Within BEEF-vdW, LaNi (P6_3/mmc) is found to have a formation energy of -0.3 eV per atom. In the lab, LaNi (CrB type, Cmcm) shows a formation enthalpy of -49.6 kJ/mol.
Within PET-MAD-S 1.6 (machine-learned potential), Ga4NP2Sb (Pmm2) is found to have a bulk modulus of 84 GPa.
1T-TiTe2 (P-3m1) (+1% uniaxial strain along [11-20], other dimensions held) was studied in HSE06+D3(BJ), where its theoretical band gap equals 0.0 eV. In the lab, unstrained TiTe2 (P-3m1) shows a band gap of 0 eV (metallic, no gap).
Cs2PtAs2 (Cmcm) was studied in DFT-PBEsol (remark: doubtful), where its hole mass (harmonic mean over directions) equals 0.691 m_e.
CuInSiTe4 (I-4) was studied in WC (remark: doubtful: it includes the strain energy of another functional's geometry), where its formation energy equals -0.1 eV per atom.
Within DFT-PBEsol, RuFe2ZnC (P4/mmm) (+2.4% uniaxial strain along [001]) is found to have a mean transverse strain of -0.464 %.
Within DFT (LDA), Ga5Al2As3Sb4 (R3m) is found to have a volume of 25 Å³ per atom.
AgCu3 (P4/nmm) was studied in DFT-r2SCAN, where its volume equals 13 Å³ per atom.
Within rVV10, TiSn2NbTe8 (P3m1) is found to have an elastic constant C33 of 40.31 GPa, an elastic constant C44 of 9.30 GPa and a Poisson's ratio (Hill average) of 0.332.
Within rVV10, fcc Ar (Fm-3m) (at 6 GPa) (remark: doubtful) is found to have a hole mass (harmonic mean over directions) of 1.362 m_e.
Within GW (G0W0@PBE), CsAu (Pm-3m) (at a pressure of 4 GPa) is found to have a theoretical smallest direct gap of 1.634 eV.
Within DFT-PBEsol, Y4SiGeTe2 (Imma) (Imma order with 62% unlike pairs) is found to have a formation energy of -1.2 eV per atom.
La6C2SnSb (Fm-3m) was studied in MACE-MPA-0 (machine-learned potential), where its volume equals 27 Å³ per atom.
Y2Sn (P4/nmm) was studied in DFT (LDA), where its formation energy equals -0.7 eV per atom.
LaPdSi2 (Cmcm) ((001) plane strained biaxially by +2.25%, remaining dimensions unchanged) was studied in r²SCAN+SOC, where its density of states within about 0.2 eV of the Fermi level equals 0.394 states/eV per atom.
Co8Ni (I4/mmm) was studied in MACE-MPA-0 (machine-learned potential), where its elastic constant C44 equals 147.8 GPa, its Poisson's ratio (Hill average) equals 0.278, its longitudinal speed of sound in a polycrystal equals 6.322 km/s, its transverse speed of sound in a polycrystal equals 3.506 km/s and its elastic Debye temperature equals 524.1 K.